PET-OMat-S (machine-learned potential) gives orthorhombic CsCdF2I (Pmmm, #47) a volume of 27.9 Å³ per atom.

rev-vdW-DF2 gives W$_2$SeTe$_3$ (No. 187) (P3m1 order with 0% unlike pairs) a volume of 24.2 Å³ per atom.

PET-OMAD-S (machine-learned potential) gives SnSiO$_4$ (No. 47) (at 5 GPa) a volume of 9.9 Å³ per atom.

DFT (LDA) predicts that TiNbO$_4$ (No. 65) has a volume of 10.8 Å³ per atom.

DFT-PBEsol gives Zr$_2$GeSiS$_8$ (No. 47) a volume of 20.7 Å³ per atom.

DFT-PBEsol predicts that MgO (P42/mnm) (-2% uniaxial strain along [001]) has a volume of 12.4 Å³ per atom. In experiments on unstrained MgO (Fm-3m), the volume is 9.44 Å³/atom (diffraction).

DFT-r2SCAN gives Sn$_2$Si$_4$CGe$_5$ (No. 156) a volume of 21.7 Å³ per atom.

DFT-PBE gives InSbS$_2$ (No. 166) a volume of 25.5 Å³ per atom.

PBEsol+D3 gives CdZnSe$_2$ (No. 160) a volume of 25.1 Å³ per atom.

MACE-MPA-0 (machine-learned potential) predicts that MgCdZn2O4 (P3m1) (P3m1 order with 40% unlike pairs) has a volume of 13.4 Å³ per atom.

DFT-PBE predicts that Pb$_6$SnS$_7$ (No. 148) (-1% uniaxial strain along [11-20]) has a volume of 27.2 Å³ per atom.

r2SCAN+rVV10 predicts that MoSSe (No. 187) has a volume of 19.3 Å³ per atom.

DFT-PBEsol gives Ga$_3$NPAs (No. 156) a volume of 17.9 Å³ per atom.

SevenNet-0+D3(BJ) (machine-learned potential) predicts that Mg$_2$TiSiO$_6$ (No. 146) has a volume of 9.5 Å³ per atom.

GFN1-xTB (tight binding) gives In$_4$SbP$_3$ (No. 215) a volume of 28.2 Å³ per atom.

DFT-PBEsol predicts that Ag$_3$Mo (No. 225) (remark: not the ground state) has a volume of 16.4 Å³ per atom.